Computed values

GGA-PBEsol gives W3Cr5 in P4/mmm, #123 an elastic constant C33 of 514.0 GPa, an elastic constant C44 of 104.1 GPa, a Poisson's ratio (Hill average) of 0.315, a longitudinal speed of sound in a polycrystal of 5.947 km/s, a transverse speed of sound in a polycrystal of 3.094 km/s and an elastic Debye temperature of 439.2 K.

r²SCAN gives alpha-WO3 in P4/ncc, #130 (ε_[110] = -1.5%, uniaxial) a lattice constant a of 5.163 Å, a lattice constant c of 7.982 Å, a density of 7.237 g/cm³, a mean distance to the nearest neighbour of 1.814 Å, a shortest distance from O to its first shell of neighbours of 1.736 Å and a longest distance from O to its first shell of neighbours of 1.898 Å. Measurements on unstrained WO3 (P4/ncc) find a = 5.288, c = 7.863 Å (diffraction). Measurements on unstrained WO3 (monoclinic, P21/c) find a density of 7.2 g/cm³.

N12-SX predicts that Na2TlInBr4 in P2/m, #10 (ε_[100] = -3%, uniaxial) has a computed smallest direct gap of 3.578 eV.

r²SCAN gives K2Ba2BiSb in P-4m2 (-2.25% biaxial strain in the (100) plane, other dimensions held) a lowest optical phonon at the zone centre (negative if imaginary) of 29.56 cm⁻¹, a mean electronic relative permittivity of 5.798 and a long-wavelength refractive index (mean over directions) of 2.408.

r²SCAN gives In2ScAlO6 in R-3 (remark: without LO-TO splitting) a highest zone-center phonon of 683 cm-1.

SevenNet-l3i5 (machine-learned potential) predicts that ZrSn2O6 in P-31m, #162 has a formation energy of -2.1 eV/atom.

AM05 predicts that CaMg3H4N4 in P2, #3 has a mean electronic relative permittivity of 4.084 and a long-wavelength refractive index (mean over directions) of 2.021.

PET-MAD-S 1.6 (machine-learned potential) gives In2Ga3AlP6 in P3m1, #156 a shear modulus (Hill average) of 41.13 GPa, a Young's modulus (Hill average) of 104.1 GPa, an elastic constant C11 of 131.8 GPa, an elastic constant C12 of 51.21 GPa, an elastic constant C13 of 33.59 GPa and an elastic constant C33 of 165.6 GPa.

PET-MAD-S 1.6 (machine-learned potential) predicts that HfSnO4 in Cmmm, #65 (external pressure of 6 GPa) has a volume of 12 Å³/atom.

r²SCAN predicts that LiScAgAl in I-4m2, #119 has a volume of 17 Å³/atom.

RS-DDH gives BaLa2SnO6 in R3, #146 (+3% uniaxial deformation along [0001], cell otherwise fixed) a computed band gap of 5.4 eV.

PET-OMat-S (machine-learned potential) predicts that Ca2NiPd in Fm-3m, #225 (lattice parameters set to Ca2PtPd values) has a lowest optical phonon at the zone centre (negative if imaginary) of 66.33 cm⁻¹.